| Compound | Space group | Case | Functional | Result | expt. |
|---|---|---|---|---|---|
| TiPt5Si(112) surface | P4/mmm | - | DFT-r2SCAN | surface energy 1.81 J/m2 | - |
| NiAl2GeO6 | R3 | - | PBE0 | formation energy -2.39 eV/atom | - |
| Ti2Re | P-3m1 | (01-12) surface | DFT-r2SCAN | surface energy 2.48 J/m2 | - |
| Rh3Cu2Al4 | I4/mmm | (112) surface | DFT-r2SCAN | surface energy 1.92 J/m2 | - |
| CoScO3(121) surface | Pnma | spin polarisation off | DFT-r2SCAN | surface energy 1.82 J/m2 | - |
| Mn4GeSb(001) surface | P4mm | - | DFT-r2SCAN | surface energy 0.71 J/m2 | - |
| Cs3RbLi3Te3 | P4/nmm | - | r²SCAN+rVV10 | shear modulus 8 GPa; Young's modulus 18 GPa | - |
| GdNbO4 | I41/amd | - | DFT-r2SCAN | bulk modulus 132 GPa | GdNbO4 (C2/c): bulk modulus = 164 GPa (powder, high-pressure X-ray diffraction) |
| Ca3SbO | Pm-3m | - | DFT-r2SCAN | formation energy -1.80 eV/atom | - |
| BeCdSn2As4 | I-42m | - | r²SCAN+rVV10 | density 5.53 g/cm³; energy above competing phases 10 meV/atom; cohesive energy 3.26 eV/atom | - |
| NaLiAl2TiSi3O12 | P2_1 | - | DFT-r2SCAN | bulk modulus 63 GPa | - |
| LiCu2Al | Fm-3m | - | DFT-r2SCAN | bulk modulus 99 GPa | - |
| ordered Ge0.5Si0.5O2 | C2/c | - | HSEsol | calculated least direct gap 6.46 eV; calculated band gap with spin-orbit coupling 6.27 eV; density 3.77 g/cm³; energy above competing phases 68 meV/atom | - |
| Li6Zn3Ga2WS12 | P222 | - | DFT-HSE06 | calculated band gap 1.15 eV | - |
| Mg2InO2(BO3) | Pbam | ion: Mn2+ | a hybrid's calculation of manganese's light (HSE06 ΔSCF on r²SCAN+U's structure, scaled to measurement) | energy of Mn²⁺'s emission 1.6 eV | - |
| ThNi2P2 | P4/nmm | - | DFT-r2SCAN | net magnetic moment 0.00 μB/atom | - |
| W3Mo3Ge2Si10 | Cmmm | - | DFT-r2SCAN | net magnetic moment 0.00 μB/atom | - |
| TiNbMn2Si2 | Pmn2_1 | - | DFT-r2SCAN | volume 14.1 Å³/atom | - |
| YHf2ZrN4 | P6_3/mmc | - | DFT-r2SCAN | density 9.96 g/cm³; cohesive energy 7.17 eV/atom; states at Fermi level 0.226 per eV per atom | - |
| MgMoN2 | P-6m2 | - | DFT-HSE06 | calculated least direct gap 2.15 eV; calculated band gap with spin-orbit coupling 0.87 eV | - |
| Al16O23 | P1 | - | r²SCAN+rVV10 | volume 8.9 Å³/atom | - |
| Sc2TeSe2 | R-3m | - | DFT-r2SCAN | volume 27.4 Å³/atom | - |
| Li2AgAsS4 | I-4 | V_{S} | the study of a defect in DD-RSH-CAM (with r²SCAN+rVV10's lattice and size correction) | defect's donor level by DD-RSH-CAM, below the conduction-band bottom 2.65 eV; distance of the anion vacancy's deepest level from a band edge, by DD-RSH-CAM 0.97 eV | - |
| Sc2Zr2GeSi2Se | Cmcm | - | DFT-r2SCAN | volume 18.6 Å³/atom | - |